compound & space group & functional & atomic volume [Å3/atom] & experiment \\
\hline
NiPd4Pt4 & I4/mmm & r2SCAN meta-GGA & 14.7 & - \\
Cs2ZnP2Se6 & P-1 & r2SCAN+rVV10 & 30.1 & - \\
BaPuBr4 & C2/c & r2SCAN+rVV10 & 32.7 & - \\
MgTiIn2 & P4/mmm & r2SCAN meta-GGA & 20.7 & - \\
TlInZrSe3 & P2_1/m & r2SCAN+rVV10 & 27.4 & - \\
Tl2S & R3 & r2SCAN+rVV10 & 28.9 & volume 28.91 Å³/atom (diffraction) \\
Zn2Ta2VO8 & C2/c & r2SCAN+U & 11.4 & - \\
Pd14CuAs & Amm2 & r2SCAN meta-GGA & 14.8 & - \\
HfTi3As2P2 & P3m1 & r2SCAN meta-GGA & 16.9 & - \\
Ag2Cu2AsO6 & C2/m & r2SCAN meta-GGA & 12.4 & - \\
Cs4Ni3O6 & P-1 & r2SCAN+U & 20.1 & - \\
K2MnSnCl6 & P-1 & r2SCAN+U+rVV10 & 27.6 & - \\
C7H13ClN2O & P-1 & r2SCAN+rVV10 & 8.9 & volume 9.50 Å³/atom (diffraction) \\
K3TiV2O8 & C2/m & r2SCAN+U & 14.8 & - \\
Ti4V3Mn5 & Amm2 & r2SCAN meta-GGA & 14.2 & - \\
CeAg8Se6 & R-3 & r2SCAN meta-GGA & 23.3 & - \\
Rb2Al2O(PO4)2 & P-1 & r2SCAN meta-GGA & 15.5 & - \\
La2Cu2In & P4/mbm & r2SCAN meta-GGA & 24.3 & volume 24.39 Å³/atom (diffraction) \\
La2FePt3Ge4 & P-4m2 & r2SCAN meta-GGA & 19.2 & - \\
NaGaOSe & Pmc21 & r2SCAN meta-GGA & 20.0 & - \\
ordered RhIn0.2Ga0.8 & P4/mmm & r2SCAN meta-GGA & 14.1 & - \\
YScIr2 & Fm-3m & r2SCAN meta-GGA & 18.3 & - \\
La2Zn3Si & Fmmm & r2SCAN meta-GGA & 22.7 & - \\
Cs2LiLuBi2 & Ibam & r2SCAN+rVV10 & 39.6 & - \\